Compound; Symmetry; Case; Method; Remark; Result; measured
IrMoO5; C2/c, #15; -; r2SCAN+rVV10; -; "density 6.03 g/cm³; energy above competing phases 184 meV/atom; cohesive energy 5.41 eV/atom; states at Fermi level 0.27 per eV per atom"; -
Li3AlSiO4(CO3); P21/m; -; DFT-HSE06; -; "calculated least direct gap 7.43 eV; density 2.67 g/cm³; energy above competing phases 59 meV/atom"; -
O6Pb2TiZr; I4mm, #107; -; DFT-r2SCAN; -; energy of formation -2.61 eV/atom; -
Au5La3Si2; Cmcm, #63; -; DFT-r2SCAN; -; energy of formation -0.83 eV/atom; -
CoFeV2; Fm-3m, #225; (331) slab; r2SCAN+rVV10; -; surface energy 3.09 J/m2; -
O6RuW; P2, #3; -; r2SCAN+rVV10; -; "largest atomic moment 1.00 μB; magnetisation 0.00 T; size of the spin polarisation at Fermi level 0.00 %"; -
Mg2CoSe3; Cmc21; -; DFT-r2SCAN; -; energy of formation -1.05 eV/atom; -
Au2Co2Se5; P2/m, #10; -; r2SCAN+rVV10; the magnetic order is undecided; "largest atomic moment 0.47 μB; magnetisation 0.03 T; size of the spin polarisation at Fermi level 65 %; lead of parallel spins over the best other order 3 meV per magnetic atom"; -
Bi2CuInO6; C2/m, #12; -; r2SCAN+rVV10; -; calculated least direct gap 0.85 eV; -
CoMn2O6W; R3, #146; -; r2SCAN+U; -; energy of formation -1.97 eV/atom; -
Sn; Im-3m, #229; -; DFT-r2SCAN; -; energy of formation 0.18 eV/atom; Sn (α, cubic, Fd-3m): formation enthalpy = -2 kJ/mol (relative to β-Sn)
Cr2Si2Sm; P4/mmm, #123; -; r2SCAN+DMFT at 600 K with a fixed double counting; 4f levels left out; magnetic ions' share of the states at the poorer edge of the gap by DMFT, taken as 0 if there is no gap or a wide band sets it 0.00 %; -
Br2Yb; P-3m1, #164; -; r2SCAN+rVV10; -; net moment 0.00 μB/atom; -
CO5SbTi; C2/m, #12; -; r2SCAN+U+rVV10; -; energy of formation -2.04 eV/atom; -
Ba3Y2P4; Pnnm; -; DFT-r2SCAN; -; net moment 0.00 μB/atom; -
HfO2; P42/nmc; -; r2SCAN+rVV10; -; volume 11.0 Å³/atom; HfO2 (P21/c): volume = 11.53 Å³/atom (diffraction)
epidote (Al2Ca2FeHO13Si3); -; -; r2SCAN+U; -; net moment 0.00 μB/atom; -
MoO3W; R-3, #148; -; r2SCAN+U; -; net moment 0.00 μB/atom; -
BaI2; Fm-3m, #225; (211) slab; DFT-r2SCAN; -; surface energy 0.22 J/m2; -
O2P2Sr5; I4/mmm, #139; -; DFT-r2SCAN; -; net moment 0.00 μB/atom; -
Ba6HfNi3O18OsSc; R3m, #160; -; DFT-r2SCAN; -; bulk modulus 142 GPa; -
Rh2Sb3Y3; Cmcm, #63; (021) slab; DFT-r2SCAN; -; surface energy 0.96 J/m2; -
LaMoSr; I4/mmm, #139; -; DFT-r2SCAN; -; "largest atomic moment 0.15 μB; magnetisation 0.02 T; size of the spin polarisation at Fermi level 4 %"; -
Ge3Ta2Zr; P-6m2, #187; -; DFT-r2SCAN; -; energy of formation -0.21 eV/atom; -